compound  space group  system  functional  computed band-gap energy [eV]  expt.
ZnSc2GeN4  #82  in the ZnSc2SnN4 lattice  vdW-DF3-opt1  2.54  -
Rb2PdH2  #139  -  sX-LDA  1.68  -
HfNiP  #187  -  rSCAN  0.00  -
MgHfPtZn  #216  +1.5% (001) biaxial strain, out-of-plane dimension fixed  HSE06  0.00  -
CoNi3  #166  +2.4% (0001) biaxial strain, out-of-plane dimension fixed  HISS  0.00  -
W3NbRh2  #42  -  HSE06  0.00  -
HfGeSe4  #88  +2.4% [100] uniaxial strain  GGA-PBEsol  0.00  -
TaNb2WP4  #25  -  r²SCAN+SOC  0.00  -
BaRhZn2  #160  in the BaRhCu2 lattice  HSE06  0.00  -
MgLa2SiO6  #87  +2.4% (001) biaxial strain  HSE06  5.16  -
As3PO4F4  #1  -  r²SCAN+D3(BJ)  4.25  -
Al6P2AsSb3  #156  -3% (11-20) biaxial strain  HISS  0.72  -
CsAgC2  #131  -  HSE06  3.46  -
Na2MgGeSe4  #82  at 1 gigapascals  HSE06  3.02  -
ZrNbN2  P4/mmm  +2.25% shear strain between [110] and [001]  WC  0.00  -
Ga2BiAsO8  Cmmm  -  revPBE0  2.15  -
scheelite-type CaMoO4  -  +2% [001] uniaxial strain  DD-r²SCANH  6.13  unstrained CaMoO4 (tetragonal scheelite, I41/a): band gap = 4.5 eV (single crystal, optical absorption)
ordered HgS0.75Se0.25  #8  -  HISS  0.57  -
BaSrCa2Zn  #123  -  rMS-RPBEl  0.00  -
SrCaAgAs  #216  -  B3PW91  0.52  -
MoSi2-type AlAu2  #139  -  r²SCAN  0.00  AlAu2 (phase not stated): band gap = 0 eV (metallic, no gap)
ordered AlP0.5Sb0.5  #26  +0.5% (001) biaxial strain  PBE0  2.10  -
LuSBr  #59  -  rVV10  2.66  -
ordered CdS0.75Se0.25  #139  uniaxial strain ∥ [100]: +2%, transverse dimensions constant  HISS  1.23  -
VTaC  #11  -  HSE06  0.00  -
SnSi5  #119  -  evGW@r²SCAN  0.92  -
ordered In0.25Ga0.5Al0.25P  #38  -  HSE06  1.90  -
BaYF5  #123  -  GW (G0W0@PBE)  9.76  -
NaAgF6  R-3  +1% uniaxial strain along [1-100]  r²SCAN+rVV10  1.98  -
Sc5BN6  #10  -  r²SCAN0  2.13  -
CuC4N3  Ima2  -  mBEEF  3.04  -
Y4Zr  #87  -  LDA  0.00  -